Computed values

Cd2HgTe3 (I4/mmm) | r2SCAN+rVV10 | DOS within ~0.2 eV of E_F: 0.446 states/eV per atom
Mg2CdI6 (C2/m), at 2 GPa | rev-vdW-DF2 | effective mass of electrons: 0.57 m₀
Sc₃Cu₄ (I4/mmm, tetragonal), under biaxial strain of +1.6% in the (001) plane, other dimensions fixed | DFT (r2SCAN) | magnetic moment: 0.14 Bohr magnetons per atom
C2H9N4O4As (Cc), on the lattice of C2H9N4O4P | r2SCAN+D3(BJ) | calculated smallest direct gap: 5.392 eV
BaSrNi6 (R-3m), at 2 GPa | DFT (r2SCAN) | lattice parameter a: 4.035 Å | c-axis lattice parameter: 30.85 Å | calculated density: 6.611 g cm⁻³ | average distance from each atom to its closest neighbor: 2.465 Å | shortest Sr–neighbor distance in the first coordination shell: 2.788 Å | maximum first-shell bond length around strontium: 2.788 Å
lead metastannate (I4/mcm, tetragonal) | rMS-RPBEl | mean atomic volume: 13.9 Å^3/atom [expt.: PbSnO3 (Fd-3m): volume 15.39 Å³/atom (diffraction)]
Ca3Au2Zn2Sb4 (P-3m1) | OFR2 | calculated band gap E_g: 0.00 eV
LaAuZn₂Si (Imm2, orthorhombic), uniaxial [100] strain of +1.2% | PET-MAD-S 1.6 (machine-learned potential) | energy difference ΔE with respect to the unstrained lattice: 0.751 meV atom⁻¹ | uniaxial stress (tension positive): 1.055 GPa